DFT results

At the r2SCAN-L level, CdCl2 (R-3m, rhombohedral) shows a lattice parameter along the a axis of 3.863 Å and a cell parameter along the c axis of 17.937 Å. In experiments on CdCl2 (R-3m), a = 3.854, c = 17.46 Å (hexagonal).
At the r2SCAN0 level, klockmannite CuSe (P63/mmc) shows a lattice parameter along the a axis of 3.996 Å and a cell parameter along the c axis of 17.292 Å. In experiments on CuSe (P63/mmc), a = 3.976, c = 17.243 Å (B18).
According to DFT (PBE), TmAu3 (Pmmn, orthorhombic) has a lattice parameter along the a axis of 5.011 Å, a b-axis length of 6.119 Å and a cell parameter along the c axis of 5.130 Å. Experiment gives TmAu3 (Pmmn) a = 5.068, b = 6.03, c = 4.93 Å (diffraction, on the paper's own axes).
At the hybrid DFT (HSE06) level, Heusler Ni2VGa shows a lattice parameter along the a axis of 5.830 Å. As measured, it has a = 5.806 Å (diffraction).
At the hybrid DFT (HSE06) level, TlPbI3 (Cmcm) shows a lattice parameter along the a axis of 4.677 Å, a b-axis length of 15.458 Å and a cell parameter along the c axis of 11.900 Å. Measurements on it find a = 4.625, b = 14.885, c = 11.857 Å (diffraction, on the paper's own axes).
According to PBE+D3, B20 CoSi (P213, cubic) has a lattice parameter along the a axis of 4.381 Å. As measured, it has a = 4.447 Å (FeSi type (B20), X-ray diffraction).
According to AM05, Ca12Al14O33 (I-4, tetragonal) has a lattice parameter along the a axis of 12.023 Å and a cell parameter along the c axis of 11.921 Å.
According to r2SCAN0, La3CuGeSe7 (P63, hexagonal) has a lattice parameter along the a axis of 10.769 Å and a cell parameter along the c axis of 6.166 Å. As measured, it has a = 10.62 Å (hexagonal).